Hg2Zn5S5Se2 in R3m | HSE06 | unit-cell parameter a 3.983 Å | lattice parameter c 68.76 Å | ρ 5.517 g/cm^3 | mean NN distance 2.392 Å | minimum distance from S to its nearest neighbors 2.337 Å | maximum distance from S to its first-shell neighbors 2.535 Å
C5H10N2O7P2 in P-1, at a pressure of 6 GPa | HSE06+D3 | unit-cell parameter a 7.838 Å | lattice parameter b 7.830 Å | lattice parameter c 8.119 Å | ρ 2.262 g/cm^3 | mean NN distance 1.151 Å | minimum distance from C to its nearest neighbors 1.072 Å; vs measured: C5H10N2O7P2 (P-1): a = 8.422, b = 8.604, c = 8.182 Å (298 K, powder X-ray diffraction, on the paper's own axes)